DFT results

Q: What does r2SCAN+D3(BJ) give for TiLuSbO6 in P312 (remark: doubtful)?
A: The harmonic mean of the directional hole effective masses is 2.416 m₀.

Q: What does optB88-vdW give for HfTiSn in I4mm?
A: The density of states within about 0.2 eV of the Fermi energy is 0.918 states/eV per atom and the average Fermi velocity is 2.192 10⁵ m/s.

Task: estimate the GGA-PBEsol result for HfGeSe4 in I41/a (remark: without LO-TO splitting).
Answer: highest Γ-point phonon frequency 248 cm^-1

Q: What does HISS give for Ga3InPSb3 in P3m1?
A: The volume is 27.6 A^3/atom.

Q: What does HISS give for AlCu in Pm-3m (+0.8% (001) biaxial strain)?
A: The lowest Γ-point phonon frequency excluding acoustic modes (imaginary reported as negative) is 247.2 cm^-1.

Q: What does MACE-MPA-0 (machine-learned potential) give for TaZrC2 in Pmmn?
A: The formation energy per atom is -0.81 eV per atom.

Q: What does MACE-MPA-0 (machine-learned potential) give for AlAu4Ti in Cmmm?
A: The volume is 16.9 A^3/atom.

Task: estimate the WC result for SrCaO4 in C2 (remark: doubtful: it includes the strain energy of another functional's geometry).
Answer: formation energy per atom -2.01 eV per atom

Q: What does GGA-PBEsol give for Al3Co4Ge in Pmmm?
A: The polycrystalline longitudinal sound velocity is 6.659 km/s, the vt (polycrystal) is 3.575 km/s and the Debye temperature derived from elastic moduli is 528.7 K.

Q: What does r2SCAN+rVV10 give for Zn3Cd2SSe4 in R3m?
A: The CBM effective mass is 0.12 m₀.

In the lab, HfO2 (P21/c) shows a volume of 11.53 Å³/atom (diffraction).
Task: estimate the GGA-PBEsol result for HfO2 in P42/nmc.
Answer: volume 11.0 A^3/atom

Q: What does r2SCAN+rVV10 give for InGeCrF6 in P3 (-0.75% [11-20] uniaxial strain)?
A: The volume is 15.9 A^3/atom.